First-principles data

According to MACE-MPA-0+D3(BJ) (machine-learned potential), trigonal HfSnS2Se2 (P3m1) (at p = 2 GPa) has a min. optical phonon freq. at Γ (imag. as negative) of 26.85 cm-1.
At the DFT-PBEsol level, cubic Zr4CoIr3Sb4 (P-43m) (remark: doubtful) shows a mh* (harmonic average over directions) of 1.220 m_e.
When InS (β, orthorhombic, Pnnm) at ambient pressure is measured, the band gap is 2.07 eV (indirect). According to DFT (LDA), cubic InS (indium monosulfide) (F-43m) (at p = 1.5 GPa) has a computed bandgap of 0.00 eV.
At the DFT-PBE level, rhombohedral Ru4Co (R-3m) (biaxial ε∥ = -2.4%, (0001) plane) shows an ε⊥ (normal to the (0001) plane) of 1.102 %.
At the DFT (LDA) level, ZrSi (P63/mmc) (+1.6% biaxial strain in the (0001) plane) shows an E_strained − E_unstrained of 4.385 meV per atom and an average of the two in-plane principal stresses (tension taken as positive) of 2.360 GPa.
According to DFT-r2SCAN, monoclinic Ti2V2Si3Ge (Pm) (-1.2% strain applied along the [100] axis) has a distance from titanium to the furthest atom in its first coordination sphere of 2.794 angstrom and a mean transverse strain ε_trans of 0.317 %.
When unstrained CdS (cubic, F-43m) is measured, the density is 4.82 g/cm³. According to DFT-PBE, hawleyite (cadmium sulfide) (biaxial ε∥ = -1%, (001) plane) has a theoretical density of 4.625 g cm⁻³, a nearest-neighbor distance averaged over all atoms of 2.564 angstrom, a shortest Cd–neighbor distance in the first coordination shell of 2.564 angstrom, a distance from cadmium to the furthest atom in its first coordination sphere of 2.564 angstrom and an ε⊥ (normal to the (001) plane) of 1.403 %.
At the DFT-PBEsol level, cubic perovskite silver tantalate (biaxially strained by -3% in the (001) plane, cell otherwise fixed) shows an E_strained − E_unstrained of 44.49 meV per atom and an average of the two in-plane principal stresses (tension taken as positive) of -20.37 GPa.
According to DFT-r2SCAN, a freestanding sheet of PbSe (lead selenide) (-1.2% in-plane biaxial strain) has an ionisation energy of 4.48 eV.
At the DFT-PBEsol level, a freestanding sheet of SnHgSe2 shows an electron effective mass of 0.34 m_e.
At the GFN1-xTB (tight binding) level, monoclinic Ga6N5P (Cm) (remark: without LO-TO splitting) shows a top zone-centre optical mode of 486 cm-1.
According to DFT-PBE, MnFeC2O6 (R-3) (+3% biaxial strain in the (0001) plane, other dimensions held) has a nearest-neighbor distance averaged over all atoms of 1.491 angstrom, a shortest O–neighbor distance in the first coordination shell of 1.303 angstrom and a distance from oxygen to the furthest atom in its first coordination sphere of 1.303 angstrom.
According to rev-vdW-DF2, 1T-PtSe2 (P-3m1) (remark: without LO-TO splitting) has a top zone-centre optical mode of 213 cm-1.
At the DFT-r2SCAN level, trigonal Cd2HgF6 (P-3m1) (biaxial ε∥ = -3%, (0001) plane) shows an ε⊥ (normal to the (0001) plane) of 4.576 %.
At the PET-OMat-S (machine-learned potential) level, cubic IrCoAgAl (F-43m) shows an incompressibility of 165 GPa.
In the lab, AlP (F-43m) shows a Debye temperature of 687 K (300 K). At the DFT (LDA) level, wurtzite AlP (P63mc) shows a transverse acoustic velocity vT in polycrystalline form of 4.358 km/s and an elastic Debye temperature θD of 532.1 K.
According to HSE06@PBE, trigonal K4PtPdC4 (P-3m1) has a computed bandgap of 2.09 eV.
At the PBE+D3(BJ) level, Mo3WS8 (Imm2) (-0.75% uniaxial strain along [001]) (remark: doubtful) shows an electron effective mass of 0.56 m_e.
Experiment gives LaN (Fm-3m) a volume of 18.30 Å³/atom (diffraction). According to DFT-PBEsol, rock salt lanthanum nitride (Fm-3m) has a volume of 18.1 Å^3/atom.
At the DFT-PBE level, hexagonal Pd4GeSi (P-6m2) (at p = 4.5 GPa) shows an a of 4.232 angstrom, a c of 5.607 angstrom, a theoretical density of 10.05 g cm⁻³, a nearest-neighbor distance averaged over all atoms of 2.551 angstrom, a shortest Si–neighbor distance in the first coordination shell of 2.444 angstrom and a distance from silicon to the furthest atom in its first coordination sphere of 2.444 angstrom.
At the EAM (force field) level, TaMo (Cmmm) (+2.25% biaxial strain in the (100) plane) (remark: without LO-TO splitting) shows a top zone-centre optical mode of 210 cm-1.
According to DFT-PBEsol, galena (lead sulfide) (+2.4% strain applied along the [001] axis) has an E_strained − E_unstrained of 6.067 meV per atom and a uniaxial stress (+ tensile, − compressive) of 2.998 GPa.
According to PET-OMAD-S (machine-learned potential), orthorhombic Ta2WMoAl12 (Pmmm) has a volume of 15.2 Å^3/atom.
At the PET-OMat-S (machine-learned potential) level, orthorhombic InAlAsSb (Pmm2) shows a volume of 29.7 Å^3/atom.
According to LAK, antiperovskite Mn3ZnC (FM state) (remark: doubtful: it includes the strain energy of another functional's geometry) has an E_f of -0.02 eV atom⁻¹.
At the MACE-MPA-0 (machine-learned potential) level, Ag5CuIn2 (Pmm2) shows an isotropic shear modulus μ (Hill approximation) of 21.95 GPa, a VRH Young's modulus of 60.10 GPa, a Hill-averaged Poisson ratio of 0.369, a polycrystalline P-wave velocity of 3.338 km/s, a transverse acoustic velocity vT in polycrystalline form of 1.521 km/s and an elastic Debye temperature θD of 194.0 K.
According to DFT-r2SCAN, Ti3P2Te3 (P-62m) (on the lattice of Ti3P2Se3) has a computed bandgap of 0.00 eV.
At the DFT-r2SCAN level, Mg3CuO4 (Pm-3m) (-1% biaxial strain in the (001) plane) shows a theoretical density of 4.573 g cm⁻³, a nearest-neighbor distance averaged over all atoms of 2.075 angstrom, a shortest Cu–neighbor distance in the first coordination shell of 2.075 angstrom, a distance from copper to the furthest atom in its first coordination sphere of 2.113 angstrom and an ε⊥ (normal to the (001) plane) of 0.783 %.
According to PW91, a freestanding sheet of CrSBr (chromium sulfide bromide) has an electron affinity χ of 5.43 eV.
At the DFT-PBEsol level, tetragonal Sr2RuNbO6 (P4/mcc) shows a largest on-site spin moment of 0.456 μB and a relative energy vs. I4/m ordering of 18.23 meV per atom.
At the DFT-PBEsol level, NiAs-type MoN (P63/mmc) shows an average DOS within approximately ±0.2 eV of the Fermi level of 0.467 states/eV per atom and an avg. Fermi velocity vF of 7.085 10⁵ m/s.
When MnGeO3 (R-3) is measured, the ordered moment is 4.6 μB (for Mn, at 4.2 K, by neutron diffraction, on a powder). At the DFT-PBE level, manganese metagermanate ilmenite shows a largest on-site spin moment of 4.757 μB.